First-principles data

LiAl2 [I41/amd] / r²SCAN / density ρ 2.10 g/cm^3 / signed distance to the hull of all other phases (positive above) 37 meV/atom / energy of cohesion 3.01 eV per atom / DOS at EF 0.30 per eV per atom
Re3B4C [P63/mmc, hexagonal] / time-dependent LDA / position of the main maximum of −Im(1/ε) in TD-DFT 28.6 eV
MgBeSi [P4/nmm, tetragonal] / r²SCAN / density ρ 2.28 g/cm^3 / signed distance to the hull of all other phases (positive above) 109 meV/atom / energy of cohesion 3.39 eV per atom / DOS at EF 0.18 per eV per atom
LiHfS2 [R3m, rhombohedral] / GGA-PBEsol / E_form -1.6 eV per atom
RaPbHf2S6 [R3, rhombohedral] / r²SCAN+rVV10 / net magnetic moment μ 0.0 μB per atom
CdReCO6 [P-1, triclinic] / r²SCAN / average volume per atom 15 Å3/atom
NiCuZn [Imm2, orthorhombic] / GGA-PBEsol / E_form -0.1 eV per atom
LaHgI3Br2 [Pm, monoclinic] / r²SCAN+rVV10 (remark: or more) / effective hole mass mh* along the direction of largest mass 50 m_0
NaInTeSe [Fmmm] / r²SCAN+rVV10 / density ρ 5.09 g/cm^3 / energy of cohesion 3.08 eV per atom
Cu3In3Se4Br4 [P-4, tetragonal] / r²SCAN+rVV10 / net magnetic moment μ 0.0 μB per atom
Mg3As2 [Pbcn, orthorhombic], start: r²SCAN / G0W0 from r²SCAN / minimum direct G0W0 band gap (r2SCAN starting point) 1.96 eV / difference between the direct and fundamental band gaps (G0W0 from r2SCAN) 0.00 eV; vs experimental value: Mg3As2 (cubic, Ia-3): band gap 2.6 eV
LiCuS4 [Pna21, orthorhombic] / r²SCAN / density ρ 3.24 g/cm^3 / signed distance to the hull of all other phases (positive above) 57 meV/atom / energy of cohesion 3.30 eV per atom / DOS at EF 0.57 per eV per atom
TaNbSe2Cl2 [P3m1] / optB86b-vdW / E_form -1.2 eV per atom
sulvanite Cu3NbSe4, temperature: 300 / PET-OMAD / lattice thermal conductivity along the most conductive direction at 300 K from the Boltzmann transport equation with a machine-learned potential 5.22 W/m-K / phonon thermal conductivity κph in the direction where it is lowest, from the Boltzmann equation with an ML potential at 300 K 5.22 W/m-K / ratio of maximum to minimum directional lattice thermal conductivity at 300 K from the Boltzmann transport equation with a machine learning interatomic potential 1.00 / directionally averaged lattice thermal conductivity κL of the isotopically pure crystal at 300 K from the phonon BTE with an ML potential 5.28 W/m-K / average phonon broadening relative to mode frequency at 300 K from the BTE with a machine-learning force field 1.9 % / MLIP-BTE mean free path Λ50 at 50% thermal conductivity accumulation at 300 K 91.0 nm
beta-NaS [P63/mmc] / HSE / calculated minimum vertical gap between the valence and conduction bands 2.34 eV
ZnSeO3 [P21/c, monoclinic] / GGA-PBEsol / calculated band gap 4.0 eV
tetragonal PdS / Boltzmann equation in r²SCAN / mean phonon thermal conductivity at 300 K calculated with the r2SCAN functional 21.9 W/m-K
beta-Li3VO4 / at 0 K, r²SCAN / largest clamped electro-optic coefficient 0.63 pm/V / maximum clamped electro-optic figure of merit n³r 3.4 pm/V / best-direction ratio of clamped n³r to the dielectric constant along the field 0.53 pm/V
Sr3AlN [Pm-3m, cubic] / r²SCAN / net magnetic moment μ 0.0 μB per atom
ZrMoC2 [R-3m, rhombohedral] / r²SCAN / E_form -0.5 eV per atom
Y2Cl3 [C2/m, monoclinic] / r²SCAN+rVV10 / frequency of the lowest-lying optic mode at the zone centre 88 cm^-1 / highest zone-centre vibrational frequency including the LO shift 269 cm^-1
K2ZnPb [Cmcm, orthorhombic], carriers: electrons / PBEsol, with the gap widened to HSE06's / ion-clamped dielectric constant (Eg increased to the HSE06 value) 12.3 / static dielectric constant ε0 with a scissor correction to the HSE06 gap 17.9
BaHgO2 [R-3m, rhombohedral] / r²SCAN+rVV10 / density ρ 6.57 g/cm^3 / signed distance to the hull of all other phases (positive above) -127 meV/atom / energy of cohesion 3.96 eV per atom
LaIrB [P21/c, monoclinic] / GGA-PBE / average volume per atom 19 Å3/atom
layered perovskite K2MgF4 / HSE06, on the structure from r²SCAN, of the electrons alone, at long wavelengths / HSE06 birefringence 0.002 / refractive index n (HSE06) 1.387; vs experimental value: refractive index 1.379 (tetragonal, at 589 nm, in the basal plane)
ScGeAsS2 [Pmn21, orthorhombic] / r²SCAN / E_form -1.1 eV per atom
LaCu3Al2 [Cmmm] / r²SCAN / net magnetic moment μ 0.0 μB per atom
Sr3CdTa2O9 [P-3m1] / r²SCAN / density ρ 7.03 g/cm^3 / signed distance to the hull of all other phases (positive above) 30 meV/atom / energy of cohesion 6.20 eV per atom
CsBF4 [P4/n, tetragonal] / r²SCAN / clamped-ion dielectric permittivity ε(∞) 1.96 / lowest optical phonon frequency 48 cm^-1 / highest zone-centre vibrational frequency including the LO shift 1129 cm^-1 / wavenumber span over which the real part of the dielectric function ε1 is negative, within 770 to 1250 cm⁻¹ 73 cm^-1
MgHfB4 [P6/mmm, hexagonal] / r²SCAN / average volume per atom 10 Å3/atom
Zn2Ga7P9 [Imm2, orthorhombic] / PBEsol, at 300 K with vibrations / mean atomic volume at T = 300 K from the PBEsol functional with lattice vibrations 20.05 Å3/atom
LiO2 [C2/m, monoclinic] / r²SCAN+rVV10 / average volume per atom 11 Å3/atom; vs experimental value: LiO2 (Fm-3m): volume 8.59 Å³/atom (diffraction)